Computed values

crystal; symmetry; theory; K_0 [GPa]; measured
hexagonal Al3Ga2NiLu3; P-62m; SevenNet-l3i5 (machine-learned potential); 88; -
L12 Mn3Ge; -; DFT (r2SCAN); 118; Mn3Ge (hexagonal, P63/mmc): bulk modulus = 66 GPa (resonant ultrasound spectroscopy)
rhombohedral GaCrB2O6; R-3; PET-OMat-S (machine-learned potential); 179; -
tetragonal AgPd2Sb; P4/mmm; DFT (r2SCAN); 130; -